Computed values

Calculations on a sheet of ZrSe2 (space group P-6m2) (3 layers) with DFT (LDA) yield an electron affinity of 5.86 eV. Experiment gives ZrSe2 (P-3m1) an electron affinity of 5.02 eV ((001) face, photoemission threshold minus known band gap).